(112) triclinic As2CaFeO10Zn surface [P-1], top layer a half layer of Ca, then O, from the bulk band edges by HSE06 -> valence band maximum below the vacuum level 9.0 eV
(010) orthorhombic BiMg2O6V surface [Cmcm], top layer a half layer of O, then BiMg2, from the bulk band edges by HSE06 -> valence band maximum below the vacuum level 5.8 eV
(010) monoclinic Ba2SiTe4 surface [P2_1/m], top layer Te, then Ba2SiTe2, from the bulk band edges by r²SCAN+rVV10 -> valence band maximum below the vacuum level 5.2 eV
(011) orthorhombic CdO10Pb6Te surface [C222_1], top layer O (out of CdO), then 2 Pb (out of Pb2O2), 2 O (out of Pb2O2), PbO, Cd (out of CdO) and O, from the bulk band edges by HSE06 -> valence band maximum below the vacuum level 6.0 eV
BiAuCl6 [P-1], (1-11) surface, ending in Cl over half a plane of Au and 3 Cl, from the bulk band edges by HSE06 -> valence band maximum below the vacuum level 8.7 eV
Cu2CdGeTeSe3 [Cm], (20-1) surface, ending in Te over 2 Cu, from the bulk band edges by r²SCAN+rVV10 -> valence band maximum below the vacuum level 5.4 eV
Ce(HCO2)3 [R3m], (11-20) surface, ending in O over H, C and O, from the bulk band edges by r²SCAN+U -> valence band maximum below the vacuum level 4.9 eV
1T-ZrS2 [P-3m1], (0001) surface, ending in S over Zr, from the bulk band edges by r²SCAN+rVV10 -> valence band maximum below the vacuum level 6.5 eV; vs experiment: ZrS2 (P-3m1): ionisation energy = 6.9 eV (single crystal, (001) face, photoemission threshold)
(130) orthorhombic LaP6Si2 surface [Cmc2_1], top layer 3 P, then LaSiP2, LaSiP, P, 3 P, P, LaP, P, LaSiP, Si2P2, SiP, P, SiP, P, SiP3, SiP3, P, SiP, P, SiP, Si2P2, LaSiP, P, LaP, P, 3 P, P, LaSiP, LaSiP2, 3 P and P, from the bulk band edges by HSE06 -> valence band maximum below the vacuum level 5.0 eV
(010) triclinic O9P2Ti2 surface [P-1], top layer a half layer of O, then P, from the bulk band edges by HSE06 -> valence band maximum below the vacuum level 10.7 eV
Bi2GeTe4 [R-3m], (0001) surface, ending in Te over Bi, from the bulk band edges by r²SCAN+rVV10 -> valence band maximum below the vacuum level 5.1 eV
(10-2) monoclinic OS2Sm2 surface [P2_1/c], top layer S, then Sm, from the bulk band edges by r2SCAN (remark: 4f levels left out) -> valence band maximum below the vacuum level 5.7 eV